Computed values

TbMnSi [P4/nmm] / r2SCAN meta-GGA (remark: 4f moments left out) / net magnetic moment μ: 0.00 μB/atom
SrCaSi2N4 [P21] / r2SCAN meta-GGA / E$_{f}$: -1.38 eV/atom
PtRhO4 [P21/c] / r2SCAN meta-GGA / ρ: 9.50 g/cm³ / cohesive energy: 4.53 eV/atom / density of states at the Fermi level: 0.297 per eV per atom
CsH$_{2}$PO$_{4}$ [Fdd2] / r2SCAN meta-GGA / high-frequency dielectric constant ε$_{∞}$ (r2SCAN): 2.30
LiAlC [P4/nmm] / r2SCAN+rVV10 / V/N: 10.8 Å^3/atom
BiSBr [Pnma] / DFT (PBE) / E$_{f}$: -0.55 eV/atom; vs experiment: formation enthalpy = -168 kJ/mol (give or take 0.02, at 298 K, from decomposition pressures)
LiZrSi [Pnma] / DFT (PBE) / ρ: 4.32 g/cm³ / energy relative to competing phases: 91 meV atom⁻¹ / cohesive energy: 4.66 eV/atom / density of states at the Fermi level: 0.45 per eV per atom
V-Co-Be compound VCo$_{2}$Be [Fm$\bar{3}$m] / r2SCAN meta-GGA / largest local moment: 1.11 Bohr magnetons / net magnetization: 0.00 T / unsigned degree of spin polarisation at E$_{F}$: 0.0 % / magnetic energy difference ΔE = E$_{other}$ − E$_{FM}$ (lowest-energy other order): -50 meV per magnetic atom
Cs2BeSiS4 [Imm2] / DFT (PBE) / V/N: 30.0 Å^3/atom
sodium chromium hydride NaCrH$_{4}$ [P$\bar{4}$2$_{1}$m] / r2SCAN meta-GGA / calculated smallest direct gap: 2.75 eV
barium manganese oxide BaMnO$_{2}$ [P2$_{1}$/c], transition: Néel / r2SCAN+U fit to orders, Monte Carlo / T_N (fit to magnetic configurations): 244 K
Cs4PdPb4 [I-4] / r2SCAN meta-GGA / net magnetic moment μ: 0.00 μB/atom